Calculated properties

monoclinic ordered W0.5Mo1.5N (space group No. 12) by LDA -> formation energy -0.54 eV/atom
SrPt2As2 (space group P4/nmm), -0.8% biaxial strain in the (100) plane by PET-OMat-S (machine-learned potential) -> energy relative to the unstrained cell 1.241 meV/atom, mean in-plane stress, positive in tension -1.225 GPa
VN (space group P63mc), at 8 GPa by CHGNet 0.3.0 (machine-learned potential) (remark: doubtful: it relaxed to a cell whose proportions differ from the given one's by over 8%) -> volume 10.2 Å³/atom [experiment: VN (Fm-3m) at ambient pressure: volume = 8.79 Å³/atom (diffraction)]
BeLa2Sb2S (space group P-6m2) by r²SCAN -> volume 34.9 Å³/atom
orthorhombic ordered Sc0.5In0.5N (space group No. 31), uniaxial strain ε = +2.4% along [001] by MACE-MPA-0 (machine-learned potential) -> energy relative to the unstrained cell 2.359 meV/atom, uniaxial stress, positive in tension 2.124 GPa
Cd5Be2S7 (space group R3m) by r²SCAN (remark: doubtful: it includes the strain energy of another functional's geometry) -> formation energy -0.79 eV/atom
hexagonal ordered Mg0.5Zn0.5 (space group No. 187), (0001) plane strained biaxially by +0.75% by LDA -> lattice constant a 3.020 Å, lattice constant c 4.356 Å, density 4.328 g/cm³, mean distance to the nearest neighbour 2.790 Å, shortest distance from Zn to its first shell of neighbours 2.790 Å, longest distance from Zn to its first shell of neighbours 3.020 Å
SnSb2Te4 (space group I-4m2), -3% uniaxial strain along [001] by PBEsol -> lattice constant a 6.125 Å, lattice constant c 11.83 Å, density 6.532 g/cm³, mean distance to the nearest neighbour 2.994 Å, shortest distance from Te to its first shell of neighbours 2.945 Å, longest distance from Te to its first shell of neighbours 3.064 Å [experiment: unstrained SnSb2Te4 (trigonal, R-3m): density = 6.493 g/cm³ (calculated from lattice parameters)]
ordered PtSe0.25S1.75, two-dimensional crystal, biaxially strained in plane by +2% by PBEsol (remark: doubtful) -> electron affinity 4.77 eV
VOF3 (space group P21/c) by SCAN (remark: doubtful: it includes the strain energy of another functional's geometry) -> energy relative to the Pnc2 structure -86.43 meV/atom
trigonal molybdenum carbide (MoC) (space group No. 156), (0001) plane strained biaxially by +1.5% by LDA -> volume 11.6 Å³/atom
orthorhombic tantalum molybdenum nitride (TaMoN2) (space group No. 25) by PET-MAD-S 1.6 (machine-learned potential) (remark: without LO-TO splitting) -> highest zone-center phonon 557 cm-1